Calculated properties

monoclinic ordered CdGeP0.5As1.5 in C2 / hybrid DFT (HSE06) / computed lowest direct bandgap: 0.752 eV
trigonal Ca2PbI6 in P-31m / HSE06+D3 / computed lowest direct bandgap: 4.112 eV / G_Hill: 5.35 GPa / Hill-averaged Young's modulus: 13.56 GPa / C11: 27.96 GPa / C12: 7.59 GPa / C13: 4.41 GPa
monoclinic Fr3YLu2S6 in C2/m / hybrid DFT (HSE06) / computed lowest direct bandgap: 3.375 eV / directionally averaged hole effective mass (harmonic mean): 0.560 m₀
tetragonal Nb2Rh2GaBi in I-42d / DFT (LDA) / computed lowest direct bandgap: 0.383 eV
orthorhombic potassium peroxide in Cmce, ε_[100] = -0.75%, uniaxial / hybrid DFT (HSE06) / computed lowest direct bandgap: 4.122 eV / directionally averaged hole effective mass (harmonic mean): 3.989 m₀ / strain energy per atom: 0.240 meV/atom / longitudinal stress in uniaxial tension (+) or compression (−): -0.425 GPa
quartz (silicon dioxide) in P3_221, shear strain of +3% between the [0001] and [11-20] directions / DD-r²SCANH / computed lowest direct bandgap: 10.62 eV; vs lab value: unstrained SiO2 (P42/mnm): optical gap = 8.75 eV (single crystal, 290 K, optical absorption threshold)
trigonal ordered SnPbS0.5Se1.5 in P3m1 / hybrid DFT (HSE06) / computed lowest direct bandgap: 1.318 eV
orthorhombic-I HfO2 in Pbca, +1.5% shear strain between [001] and [010] / M11 / computed lowest direct bandgap: 11.98 eV; vs lab value: unstrained HfO2 (monoclinic, P21/c): smallest direct gap = 5.61 eV (powder, 300 K, diffuse reflectance)
monoclinic PSeCl in P2_1/m, lattice fixed to that of AsSeCl / rev-vdW-DF2 / computed lowest direct bandgap: 0.593 eV
monoclinic La2YIn3S6 in C2/m, ε_biax = +0.75% in the (010) plane / hybrid DFT (HSE06) / computed lowest direct bandgap: 2.296 eV / directionally averaged hole effective mass (harmonic mean): 0.338 m₀ / strain energy per atom: 0.699 meV/atom / half-trace of the in-plane stress tensor (compression negative): 0.613 GPa
monoclinic Cd5HgO6 in C2/m / hybrid DFT (HSE06) (remark: doubtful) / computed lowest direct bandgap: 0.307 eV
LiZn2AlSe4 in I-4 / HSE12+SOC / computed lowest direct bandgap: 3.225 eV / G_Hill: 25.25 GPa / Hill-averaged Young's modulus: 65.39 GPa / C11: 74.33 GPa / C12: 43.21 GPa / C13: 41.88 GPa
orthorhombic ordered Mg0.4Zn0.6S in Imm2, ε_[010] = +1%, uniaxial / DFT (r2SCAN) / computed lowest direct bandgap: 3.089 eV
rhombohedral RbRhS2 in R-3m / DFT (PBEsol) / computed lowest direct bandgap: 1.183 eV
trigonal Sc6SeTe8 in P3m1 / revPBE0 / computed lowest direct bandgap: 2.556 eV
rhombohedral Ga4Al3SbAs6 in R3m, shear strain of +2.25% between the [11-20] and [0001] directions / hybrid DFT (HSE06) / computed lowest direct bandgap: 0.746 eV / strain energy per atom: 1.466 meV/atom / shear stress σs: 0.879 GPa